First-principles data

Pb2SSe (Fd-3m); PET-MAD-S 1.6 (machine-learned potential); bulk modulus 52 GPa
wurtzite ZnO; DFT (PBEsol); bulk modulus 146 GPa [measured: bulk modulus 144 GPa (wurtzite (B4), ultrasonic pulse technique)]
cubic PdIn (Pm-3m); DFT-LDA; bulk modulus 155 GPa
trigonal HfMo2N3 (P-3m1); PET-OMAD-S (machine-learned potential); bulk modulus 318 GPa
trigonal TiNbWN3 (P3m1); SevenNet-0 (machine-learned potential); bulk modulus 298 GPa
orthorhombic Ti2RhGa (Pmmm); PET-OMat-S (machine-learned potential); bulk modulus 142 GPa
tetragonal Co2CuAl (P4/mmm); PET-OMat-S (machine-learned potential); bulk modulus 166 GPa
hexagonal Be (P63/mmc); SevenNet-l3i5 (machine-learned potential); bulk modulus 135 GPa [measured: bulk modulus 115 GPa (polycrystal, grade I-701-H)]
Sn2GeSiO8 (P2/m); rigid-ion Morse (force field); bulk modulus 253 GPa
body-centered cubic Mo; EAM (force field); bulk modulus 261 GPa [measured: bulk modulus 262 GPa]
tetragonal TaRhCo2 (P4/mmm); DFT (PBE); bulk modulus 252 GPa
galena (PbS) (Fm-3m); DFT (PBEsol); bulk modulus 61 GPa [measured: bulk modulus 52.88 GPa (galena, 298 K)]
La2FeAlO6 (R-3); PET-OMat-S (machine-learned potential); bulk modulus 68 GPa
monoclinic NaScAl4 (Pm); PET-MAD-S 1.6 (machine-learned potential); bulk modulus 62 GPa
tetragonal GaAlAs2 (P-4m2); GFN1-xTB (tight binding); bulk modulus 62 GPa
rock-salt YSb (Fm-3m); r2SCAN+rVV10; bulk modulus 65 GPa [measured: bulk modulus 58 GPa (synchrotron powder X-ray diffraction under pressure)]
Cd3Hg3SSe5 (P3m1); DFT (PBE); bulk modulus 44 GPa
monoclinic CoAgP4 (P21/c); SevenNet-l3i5 (machine-learned potential); bulk modulus 128 GPa
monoclinic Co3Pd2Si10 (C2/m); MACE-MPA-0 (machine-learned potential); bulk modulus 173 GPa
trigonal Nb2Si4C3Ge3 (P3m1); PET-OMAD-S (machine-learned potential); bulk modulus 114 GPa
rhombohedral Al2AsSb (R3m); PBE+D3(BJ); bulk modulus 61 GPa
triclinic IrCu (P-1); PET-OMAD-S (machine-learned potential); bulk modulus 217 GPa
Li2CdSnPb2 (R3m); DFT (PBE); bulk modulus 32 GPa
ScTaP2 (P-6m2), P-6m2 order with 5% unlike pairs; PET-MAD-S 1.6 (machine-learned potential); bulk modulus 130 GPa
orthorhombic GaAlBAs3 (C2221); MACE-MPA-0 (machine-learned potential); bulk modulus 75 GPa
Bi2O3 (Fd-3m); SevenNet-l3i5+D3(BJ) (machine-learned potential); bulk modulus 42 GPa [measured: Bi2O3 (alpha, monoclinic, P21/c): bulk modulus 85.4 GPa (powder, 300 K, high-pressure synchrotron XRD)]
Au (Fm-3m); r2SCAN meta-GGA; bulk modulus 155 GPa [measured: bulk modulus 173.2 GPa (300 K)]
TaC (F-43m); MACE-MPA-0 (machine-learned potential); bulk modulus 157 GPa [measured: TaC (Fm-3m): bulk modulus 330 GPa (298 K, isothermal)]
rhombohedral CsGeBr3; DFT (PBEsol); bulk modulus 16 GPa
cubic Fe3O4 (F-43m); DFT (PBEsol); bulk modulus 145 GPa [measured: Fe3O4 (Fd-3m): bulk modulus 183.4 GPa]
cubic TiO2 (Fd-3m); DFT (PBE); bulk modulus 90 GPa [measured: TiO2 (phase not stated): bulk modulus 214 GPa]
cubic GeC (Fm-3m), at the lattice parameters of SiC; DFT (PBEsol); bulk modulus 443 GPa